Simulation summary

Within SevenNet-0 (machine-learned potential), Ga3AlCaO7 [P1] is found to have a volume of 13.7 Å³ per atom.
Within LDA, CdNi2Sr [R-3m] is found to have a volume of 20.1 Å³ per atom.
Within LDA, InZrSc2 [P4/mmm] is found to have an elastic constant C13 of 71.69 GPa, an elastic constant C33 of 101.0 GPa, an elastic constant C44 of 75.98 GPa, a Poisson's ratio (Hill average) of 0.269, a longitudinal speed of sound in a polycrystal of 4.959 km/s and a transverse speed of sound in a polycrystal of 2.789 km/s.
Ni4CoMn [Pmm2] was studied in PET-OMat-S (machine-learned potential), where its energy of formation equals -0.02 eV per atom.
W2Pd2TiHf [Imm2] (+1.5% [010] uniaxial strain) was studied in PET-OMat-S (machine-learned potential), where its lowest optical phonon at the zone centre (negative if imaginary) equals -26.78 cm⁻¹.
Within PBEsol, CdBeSi2P4 [I-4] is found to have a hole mass (harmonic mean over directions) of 0.304 m_e, a shear modulus (Hill average) of 52.19 GPa, a Young's modulus (Hill average) of 131.1 GPa, an elastic constant C11 of 137.8 GPa and an elastic constant C12 of 62.40 GPa.
Within r2SCAN, SnHf3O8 [P-43m] is found to have a lowest optical phonon at the zone centre (negative if imaginary) of 111.9 cm⁻¹, a mean electronic relative permittivity of 4.729, a long-wavelength refractive index (mean over directions) of 2.175 and a birefringence (extraordinary less ordinary index) of 0.000.
Within r2SCAN, CrSc2CuO6 [C2/m] is found to have a density of 4.624 g/cm³, a mean distance to the nearest neighbour of 1.914 Å, a lattice constant a of 9.758 Å, a lattice constant b of 5.224 Å and a mean distance from Sc to its 5 nearest neighbours of 2.085 Å.
moganite (SiO2) [C2/c] (+1.5% biaxial strain in the (100) plane) was studied in HSE06, where its volume equals 13.9 Å³ per atom. Experimentally, unstrained SiO2 (C2/c) has a volume of 12.67 Å³/atom (298 K, diffraction).
MoNb2TaP4 [P3m1] was studied in optB86b-vdW, where its density of states within about 0.2 eV of the Fermi level equals 0.347 states/eV per atom.
Within PET-OMat-S+D3(BJ) (machine-learned potential), Ga2TeS [C2/m] is found to have a volume of 26.2 Å³ per atom.
Within PBEsol, CrMo2W [P4mm] is found to have a volume of 14.4 Å³ per atom.
Within PET-OMat-S (machine-learned potential), SnLu4C2As [P-6m2] (remark: without LO-TO splitting) is found to have a top optical phonon of 482 cm⁻¹.
OsAs4 [C2221] was studied in r2SCAN (remark: doubtful), where its static permittivity equals 27.1.
CsScS2 [R-3m] was studied in PBEsol, where its computed band gap equals 1.47 eV.
In2Mg6Sr [P4/mmm] was studied in BLYP, where its volume equals 27.1 Å³ per atom.